First-principles data

orthorhombic CaAlO(BO3) [Ccc2] by r2SCAN → mass density 2.61 g/cm3, energy relative to the most stable decomposition products 10 meV per atom, E_coh per atom 6.46 eV per atom
cubic Sn13Ge4 [Fd-3m] by r2SCAN → cell volume per atom 37 Å^3/atom
orthorhombic BiCdO2Br [Pnma] by HSE06+D3 → theoretical band gap 3.3 eV [expt.: BiCdO2Br (alloy, I4/mmm): band gap 2.76 eV (nanostructure, diffuse reflectance)]
cubic VIrGe [F-43m] by HSE06 → HSE06 Fermi surface complexity factor for electrons 4.3, minimum eigenvalue of the electron effective mass tensor at the HSE06 level 0.60 m₀, largest principal electron effective mass (HSE06) 0.60 m₀, smallest HSE06-calculated vertical energy difference between the electron band and the next band near the CB edge 0.75 eV, assured n-type complexity factor calculated with the HSE06 hybrid functional 3, assured electron DOS mass mde calculated with the HSE06 hybrid functional 1.04 m₀
rhombohedral LaZrN2 [R-3m] by r2SCAN → minimum plasma energy over polarizations 5.39 eV, ratio of the second-largest to the largest principal plasma energy 1, planar-surface αs 44 %, daylight transmittance at a film thickness of 10 nm 83 %, Q_LSP (−ε′/ε″) at 633 nm 0.78, R(633 nm) 42 %
tetragonal Ag2Sn2Ge3P6 [I-42m] by r2SCAN+rVV10 → formation energy from the elements 0.0 eV per atom
tetragonal NaLiTe(100) [P4/nmm] by r2SCAN+rVV10 → E_surf 0.4 J m⁻²
ThNiPb [F-43m] by r2SCAN → formation energy from the elements -0.6 eV per atom
orthorhombic K2ZnSiS4 [Fddd] by HSE06 → theoretical band gap 3.9 eV
orthorhombic ScAsS3 [Pnma], temperature: 300 by HSE06 → HSE06 BTE lattice thermal conductivity κL in the best-conducting direction at 300 K 10.54 W/m-K, HSE06-BTE average κ_lat at 300 K with no isotope scattering 5.06 W/m-K, 4ph share of the total scattering rate of heat-carrying phonons at 300 K (HSE06 phonon BTE) 4.8 %, MFP below which phonons contribute 50% of κ_lat at 300 K (HSE06, BTE) 42.3 nm, phonon thermal conductivity along a at 300 K from the BTE with HSE06 force constants 2.76 W/m-K, bb component of the lattice thermal conductivity tensor at 300 K (BTE with HSE06 force constants) 10.54 W/m-K
tetragonal OsGaAl2 [P4_2/mnm], carriers: electrons, per-atom: 0.05 by r2SCAN → r2SCAN-calculated critical temperature for superconductivity at an electron doping level of 0.05 per atom 14.4 K, anisotropic Tc at a doping of 0.05 electrons per atom (r2SCAN) 14.8 K, r2SCAN electron-phonon coupling constant λ at a doping of 0.05 electrons per atom 1.19, logarithmic moment ω_log of the r2SCAN Eliashberg spectral function at a doping level of 0.05 e⁻/atom 13.5 meV
Na2CuVO4 [Pmn21] by HSE06 → theoretical band gap 3.2 eV